Computed values

GGA-PBEsol run on Ni5PdCo3Fe3 (space group Pmm2), external pressure of 8 GPa finished: longest distance from Co to its first shell of neighbours = 2.543 Å, change in volume = -3.260 %
GGA-PBEsol run on PtPd5 (space group P-62m) finished: density = 13.71 g/cm³, mean distance to the nearest neighbour = 2.714 Å, lattice constant a = 4.715 Å, lattice constant c = 4.575 Å, mean distance from the Pt site to its 12 nearest neighbours = 2.746 Å
MS-PBEl run on Pb7S5Se2 (space group C2/m) (remark: doubtful: it includes the strain energy of another functional's geometry) finished: formation energy = -0.46 eV per atom
PET-OMAD-S (machine-learned potential) run on Mg2CaBN3 (space group I4/mmm) finished: volume = 12.0 Å³ per atom
rVV10 run on C2H4Sb4 (space group P21/c), +2% equibiaxial strain in (010) finished: calculated band gap = 0.00 eV
GGA-PBEsol run on Ru3Mn (space group Pmmn), in the MnFe3 lattice (remark: doubtful) finished: density of states within about 0.2 eV of the Fermi level = 0.683 states/eV per atom
HSE06 hybrid DFT run on Mo13Cu3 (space group Amm2), in the Ti3Mo13 lattice finished: calculated band gap = 0.00 eV
GGA-PBEsol run on BiUTe (space group P4/nmm), +3% biaxial (001) strain at constant perpendicular cell length finished: density of states within about 0.2 eV of the Fermi level = 2.624 states/eV per atom, spin polarisation near the Fermi level = 90.64 %, largest spin moment on one atom = 2.545 μB, energy relative to the unstrained cell = 27.29 meV/atom, mean in-plane stress, positive in tension = 4.763 GPa
r2SCAN meta-GGA run on bismuth nickel oxide (space group R3m), in the BiFeO3 lattice finished: magnetic moment = 0.20 μB per atom
GGA-PBEsol run on MoP2 (space group Pa-3) finished: volume = 17.2 Å³ per atom
r2SCAN meta-GGA run on YZnSn (space group P63/mmc), +0.5% biaxial strain in the (0001) plane finished: calculated band gap = 0.00 eV
optB88-vdW run on NiCoZr4 (space group I422) finished: density of states within about 0.2 eV of the Fermi level = 1.191 states/eV per atom
r²SCAN+rVV10 run on C16H4Cl4N4 (space group P-1), +0.5% biaxial strain in the (001) plane finished: calculated smallest direct gap = 1.725 eV
vdW-DF-C09 run on GaRb6BAs4 (space group C2) finished: electron effective mass = 0.31 electron masses
Hartree-Fock run on CdGe2Br6 (space group C2/m), in the PbGe2Br6 lattice finished: median energy of the optical transitions = 12.28 eV
r2SCAN meta-GGA run on Mo2GaC MAX phase (space group P63/mmc), -2.4% uniaxial strain along [0001] finished: lattice constant a = 3.096 Å, lattice constant c = 12.76 Å, density = 8.579 g/cm³, mean distance to the nearest neighbour = 2.269 Å, shortest distance from Ga to its first shell of neighbours = 2.724 Å, longest distance from Ga to its first shell of neighbours = 3.096 Å; vs lab value: unstrained Mo2GaC (P63/mmc): a = 3.01, c = 13.18 Å (powder), density = 8.79 g/cm³ (theoretical density from lattice parameters)
r2SCAN meta-GGA run on MnCu2SiSSe3 (space group Cm) finished: electron effective mass = 1.53 electron masses
HSE06+D3(BJ) run on TaSn2S2Se4 (space group C2/m), +2.25% shear strain between [010] and [100] finished: calculated band gap = 0.00 eV
rVV10 run on GaB5N4P2 (space group P-6m2) finished: volume = 12.9 Å³ per atom
r2SCAN meta-GGA run on Fe3YPb2O8 (space group P4/mmm), in the Ba2YFe3O8 lattice finished: magnetic moment = 1.05 μB per atom
HISS run on B2 AlPd finished: calculated band gap = 0.00 eV
PET-OMat-S+D3(BJ) (machine-learned potential) run on ordered Al0.5In0.5N (space group P3m1) finished: volume = 13.0 Å³ per atom
PBE0 run on α-AgSbS2 (space group C2/c), started as C2 finished: calculated smallest direct gap = 2.986 eV; vs lab value: band gap = 1.7 eV (miargyrite)
GGA-PBEsol run on TiTa2O6 (space group C2/m), C2/m-type order, 33% pairs of dissimilar atoms (remark: doubtful) finished: formation energy = -2.87 eV per atom
GGA-PBEsol run on NiCo3Ta2Si4 (space group C222) (remark: without LO-TO splitting) finished: highest zone-center phonon = 567 cm⁻¹
MACE-MPA-0 (machine-learned potential) run on MoCr2Ge (space group Ama2) finished: volume = 13.3 Å³ per atom
OFR2 run on Hf3ZrC2 (space group C2/m) (remark: doubtful: it includes the strain energy of another functional's geometry) finished: energy relative to the R-3m order = 0.365 meV/atom
GGA-PBEsol run on HgNa4P2 (space group R-3m), -0.75% uniaxial strain parallel to [0001] (remark: doubtful) finished: static dielectric constant = 9.8
MACE-MPA-0 (machine-learned potential) run on Nb2CaSe6 (space group C2/m) (remark: without LO-TO splitting) finished: highest zone-center phonon = 257 cm⁻¹
optPBE-vdW run on C4H8N2Se4 (space group C2/m) finished: volume = 16.2 Å³ per atom
PET-OMAD-S+D3(BJ) (machine-learned potential) run on ordered Al0.25Ga0.75SBr (space group Cm) finished: volume = 23.6 Å³ per atom
PET-OMat-S (machine-learned potential) run on SnEu2SeTe2 (space group Immm) finished: shear modulus (Hill average) = 21.09 GPa, Young's modulus (Hill average) = 53.49 GPa, Poisson's ratio (Hill average) = 0.268, longitudinal speed of sound in a polycrystal = 3.241 km/s, transverse speed of sound in a polycrystal = 1.823 km/s, elastic Debye temperature = 188.3 K